Simulation summary

According to DFT-PBEsol, SnVS4 [Cmmm] (under 6 GPa pressure) has a lattice parameter along the a axis of 7.836 angstrom, a lattice parameter b of 7.889 angstrom, a unit cell dimension c of 3.688 angstrom, a volumetric mass density of 4.340 g/cm3, a nearest-neighbor distance averaged over all atoms of 2.329 angstrom and a smallest first-neighbour distance of tin of 2.482 angstrom.
According to DFT-PBE, CuAu-ordered Ga2AsSb [P-4m2] (+1% uniaxial strain along [001]) has a lattice parameter along the a axis of 4.224 angstrom, a unit cell dimension c of 6.047 angstrom, a volumetric mass density of 5.174 g/cm3, a nearest-neighbor distance averaged over all atoms of 2.569 angstrom, a smallest first-neighbour distance of antimony of 2.658 angstrom and a largest Sb–ligand distance in the first coordination shell of 2.658 angstrom.
According to DFT-PBE, Ni2NdTbC8 [I4/mmm] has a lattice parameter along the a axis of 7.607 angstrom and a unit cell dimension c of 7.841 angstrom.
At the DFT-PBE level, tetragonal BaC2 [I4/mmm] shows a lattice parameter along the a axis of 4.393 angstrom, a unit cell dimension c of 7.252 angstrom, a volumetric mass density of 3.830 g/cm3, a nearest-neighbor distance averaged over all atoms of 1.841 angstrom and a minimum nearest-neighbour distance for Ba of 2.994 angstrom. Experiment gives it a = 4.39, c = 7.05 Å and a density of 3.9 g/cm³ (X-ray density).
At the DFT-PBEsol level, a two-dimensional (2D) nanosheet of SnGeTe2 shows a lattice parameter along the a axis of 4.318 angstrom, a lattice parameter b of 4.415 angstrom, a nearest-neighbor distance averaged over all atoms of 2.793 angstrom and a thickness excluding van der Waals radii of 3.051 angstrom.
According to DFT-PBE, Sr2InTaO6 [P4/mmm] has a lattice parameter along the a axis of 4.108 angstrom, a unit cell dimension c of 8.377 angstrom, a volumetric mass density of 6.661 g/cm3, a nearest-neighbor distance averaged over all atoms of 2.166 angstrom and a minimum nearest-neighbour distance for In of 2.054 angstrom.
According to DFT-PBE, ScAl2BN4 [Pm] has a lattice parameter along the a axis of 4.740 angstrom, a lattice parameter b of 3.086 angstrom, a unit cell dimension c of 5.563 angstrom, a volumetric mass density of 3.383 g/cm3, a nearest-neighbor distance averaged over all atoms of 1.773 angstrom and a conventional unit-cell parameter β of 90.01 °.
According to DFT-r2SCAN, In4PO4I [C2/m] has a lattice parameter along the a axis of 12.94 angstrom, a lattice parameter b of 3.710 angstrom, a unit cell dimension c of 8.257 angstrom, a volumetric mass density of 5.978 g/cm3, a nearest-neighbor distance averaged over all atoms of 2.258 angstrom and a conventional unit-cell parameter β of 107.3 °.
At the PBE+D3(BJ) level, AgO4I [I-42m] shows a lattice parameter along the a axis of 5.210 angstrom and a volumetric mass density of 5.140 g/cm3. When AgO4I (tetragonal, I41/a) is measured, the density is 5.68 g/cm³.
According to PBE+D3(BJ), NbCl2Br2 [Cm] (at 1.5 GPa) has a lattice parameter along the a axis of 11.68 angstrom, a lattice parameter b of 6.899 angstrom, a unit cell dimension c of 8.260 angstrom, a volumetric mass density of 4.351 g/cm3, a nearest-neighbor distance averaged over all atoms of 2.432 angstrom and a smallest first-neighbour distance of bromine of 2.458 angstrom.
According to DFT-PBE, MoN [P6_3/mmc] has a lattice parameter along the a axis of 2.858 angstrom, a unit cell dimension c of 11.39 angstrom, a volumetric mass density of 9.064 g/cm3, a nearest-neighbor distance averaged over all atoms of 2.164 angstrom, a smallest first-neighbour distance of nitrogen of 2.148 angstrom and a largest N–ligand distance in the first coordination shell of 2.211 angstrom. Experiment gives MoN (hexagonal) a density of 9.18 g/cm³ (theoretical density).
According to PBE+D3(BJ), Cd2AsI [P3m1] has a lattice parameter along the a axis of 4.502 angstrom, a unit cell dimension c of 7.561 angstrom, a volumetric mass density of 5.338 g/cm3, a nearest-neighbor distance averaged over all atoms of 2.683 angstrom, a smallest first-neighbour distance of iodine of 3.027 angstrom and a largest I–ligand distance in the first coordination shell of 3.027 angstrom.
According to DFT-PBE, Mo3Sb7 [Im-3m] (under 4 GPa pressure) has a lattice parameter along the a axis of 9.556 angstrom, a volumetric mass density of 8.679 g/cm3, a nearest-neighbor distance averaged over all atoms of 2.796 angstrom, a smallest first-neighbour distance of molybdenum of 2.785 angstrom, a largest Mo–ligand distance in the first coordination shell of 3.011 angstrom and a relative volume change of -3.363 %. Measurements on Mo3Sb7 (cubic Ir3Ge7-type, Im-3m) at ambient pressure find a = 9.559 Å (single crystal, X-ray diffraction).
According to PBE+D3(BJ), CrWO6 [Pm] has a lattice parameter along the a axis of 3.922 angstrom, a lattice parameter b of 6.452 angstrom, a unit cell dimension c of 5.076 angstrom, a volumetric mass density of 4.620 g/cm3, a nearest-neighbor distance averaged over all atoms of 1.689 angstrom and a conventional unit-cell parameter β of 111.8 °.
At the DFT-PBEsol level, Nb2CN [R-3m] ((10-10) plane strained biaxially by +0.75%) shows a lattice parameter along the a axis of 3.122 angstrom, a unit cell dimension c of 15.45 angstrom, a volumetric mass density of 8.043 g/cm3, a nearest-neighbor distance averaged over all atoms of 2.188 angstrom, a smallest first-neighbour distance of nitrogen of 2.267 angstrom and a largest N–ligand distance in the first coordination shell of 2.279 angstrom.
At the DFT-PBE level, Al4AuMn [I422] shows a lattice parameter along the a axis of 6.177 angstrom, a unit cell dimension c of 5.166 angstrom, a volumetric mass density of 6.062 g/cm3, a nearest-neighbor distance averaged over all atoms of 2.626 angstrom, a smallest first-neighbour distance of manganese of 2.583 angstrom and a largest Mn–ligand distance in the first coordination shell of 2.648 angstrom.
According to DFT-PBE, Mo3TaN4 [R-3m] has a lattice parameter along the a axis of 3.090 angstrom, a unit cell dimension c of 30.13 angstrom, a volumetric mass density of 10.50 g/cm3, a nearest-neighbor distance averaged over all atoms of 2.174 angstrom, a smallest first-neighbour distance of molybdenum of 2.177 angstrom and a largest Mo–ligand distance in the first coordination shell of 2.202 angstrom.
According to r2SCAN+D3(BJ), SnGeSe4 [P-3m1] (+1.2% uniaxial strain parallel to [0001]) has a lattice parameter along the a axis of 3.709 angstrom, a unit cell dimension c of 12.49 angstrom, a volumetric mass density of 5.661 g/cm3, a nearest-neighbor distance averaged over all atoms of 2.637 angstrom, a smallest first-neighbour distance of tin of 2.682 angstrom and a largest Sn–ligand distance in the first coordination shell of 2.682 angstrom.
At the PBE+D3(BJ) level, ReMoW2Se8 [Pm] (+2.4% uniaxial strain parallel to [100]) shows a lattice parameter along the a axis of 6.056 angstrom, a lattice parameter b of 3.231 angstrom, a unit cell dimension c of 12.64 angstrom, a volumetric mass density of 8.659 g/cm3, a nearest-neighbor distance averaged over all atoms of 2.535 angstrom and a smallest first-neighbour distance of molybdenum of 2.492 angstrom.
According to DFT-PBE, GaCu3Mn2 [P6_3/mmc] has a lattice parameter along the a axis of 4.875 angstrom and a unit cell dimension c of 7.820 angstrom.
According to DFT-PBEsol, Ge5SiN8 [I-4] (+2.4% biaxial strain in the (001) plane) has a lattice parameter along the a axis of 6.932 angstrom, a unit cell dimension c of 6.536 angstrom, a volumetric mass density of 5.322 g/cm3, a nearest-neighbor distance averaged over all atoms of 1.816 angstrom, a smallest first-neighbour distance of nitrogen of 1.764 angstrom and a largest N–ligand distance in the first coordination shell of 1.882 angstrom.
According to PBE+U, Li3Co4SnO8 [C2/m] has a lattice parameter along the a axis of 10.29 angstrom, a lattice parameter b of 6.101 angstrom, a unit cell dimension c of 6.079 angstrom and a conventional unit-cell parameter β of 125.2 °.
According to DFT-PBEsol, Ru2P [Pnma] (-1% biaxial strain in the (001) plane) has a lattice parameter along the a axis of 5.767 angstrom, a lattice parameter b of 3.798 angstrom, a unit cell dimension c of 7.011 angstrom, a volumetric mass density of 10.08 g/cm3, a nearest-neighbor distance averaged over all atoms of 2.279 angstrom and a smallest first-neighbour distance of ruthenium of 2.263 angstrom. Measurements on Ru2P (Pnma) find a = 5.902, b = 3.859, c = 6.896 Å (diffraction, on the paper's own axes). Measurements on unstrained Ru2P (Pnma) find a density of 9.855 g/cm³ (x-ray).
According to DFT-r2SCAN, Zn9Cd [Amm2] (under 2.5 GPa pressure) has a lattice parameter along the a axis of 4.415 angstrom, a lattice parameter b of 2.751 angstrom, a unit cell dimension c of 23.98 angstrom, a volumetric mass density of 7.992 g/cm3 and a nearest-neighbor distance averaged over all atoms of 2.685 angstrom.